First-principles data

## Y5Sn3 intermetallic (P63/mcm)
BLYP results
net moment: 0.00 μB/atom

## RbFeMo2O8 (P-3m1)
BLYP results
highest phonon at Γ with LO-TO splitting: 912 cm⁻¹

## antifluorite dilithium selenide (Fm-3m)
MACE-MPA-0 (a learned potential that was trained on PBE), at its own relaxed structure and not DFT's results
volume: 18.4 Å³/atom
experiment: volume 18.05 Å³/atom (diffraction)

## rock-salt NaCl
vdW-DF-cx results
bulk modulus: 24 GPa
experiment: bulk modulus 25 GPa (B1 rock salt, 300 K, earlier elasticity measurements)

## tetragonal AuCsBr3 perovskite
PBE0 results
calculated band gap: 2.22 eV
experiment: optical gap 1.6 eV (distorted perovskite, optical reflectivity)

## platinum (Fm-3m)
DFT-HSE06 results
spin moment of Pt: 0.57 μB

## bixbyite indium sesquioxide
DFT-r2SCAN results
lattice constant a: 10.158 Å
experiment: a = 10.1 Å (cubic, 300 K)

## FeB-type MnB (Pnma)
MACE-MPA-0 (a learned potential that was trained on PBE), at its own relaxed structure and not DFT's results
energy of formation: -0.51 eV/atom
experiment: formation enthalpy -75.3 kJ/mol (orthorhombic, 298.15 K)

## 2H-tin(IV) sulfide (P-3m1)
PBE0 results
lattice constant a: 3.663 Å
lattice constant c: 6.807 Å
experiment: a = 3.62, c = 5.85 Å (CdI2 type)

## caesium germanium iodide (R3m)
r2SCAN-L results
energy of formation: -0.91 eV/atom

## β-lithium aluminide (Fd-3m)
revPBE+D3 results
volume: 14.7 Å³/atom

## β-sulfate of potash
r2SCAN+D3 results
lattice constant a: 7.405 Å
lattice constant b: 5.688 Å
lattice constant c: 9.954 Å
experiment: a = 7.456, b = 5.776, c = 10.08 Å (diffraction, on the paper's own axes)

## neodymium aluminum oxide perovskite (R-3c)
r2SCAN+rVV10 results
lattice constant a: 5.321 Å
lattice constant c: 12.881 Å
experiment: a = 5.321, c = 12.916 Å (powder XRD)

## bcc Fe (Im-3m)
r2SCAN+D4 results
volume: 11.7 Å³/atom
experiment: volume 11.73 Å³/atom (diffraction)

## jeppeite (K2Ti6O13) (C2/m)
B3LYP results
lattice constant a: 15.797 Å
lattice constant b: 3.790 Å
lattice constant c: 9.222 Å
cell angle β: 100.40 degrees

## KLuW2O8 (C2/c)
DFT-HSE06 results
highest phonon at Γ with LO-TO splitting: 967 cm⁻¹

## w-indium(III) nitride
vdW-DF2 results
remark: without LO-TO splitting
top optical phonon: 504 cm-1
experiment: InN (F-43m): highest zone-centre phonon 457 cm⁻¹ (film, Raman scattering)

## Zn3P2S8 (P-4n2)
BLYP results
lattice constant a: 8.109 Å
lattice constant c: 9.409 Å
experiment: a = 7.823, c = 9.053 Å (diffraction)

## ZnCs2Ge3S8 (P21/c)
rVV10 results
remark: it relaxed far from the starting structure
energy of formation: -0.76 eV/atom

## cesium antimonide (Cs2Sb) (Pnma)
r2SCAN-L results
calculated least direct gap: 0.45 eV

## B3 beryllium selenide
SCAN results
lattice constant a: 5.156 Å
experiment: a = 5.11 Å (zincblende)

## B1 rubidium iodide
HSEsol results
remark: without LO-TO splitting
top optical phonon: 74 cm-1
experiment: RbI (Fm-3m): highest zone-centre phonon 76 cm⁻¹ (film, far-infrared transmission)

## ZB gallium(III) arsenide, based on the r2SCAN crystal structure
r2SCAN0 results
calculated least direct gap: 2.20 eV
experiment: band gap 1.35 eV (ZnS type, 298 K)

## cubic scandium mononitride
r2SCAN0 results
calculated band gap: 1.84 eV
experiment: band gap 0.9 eV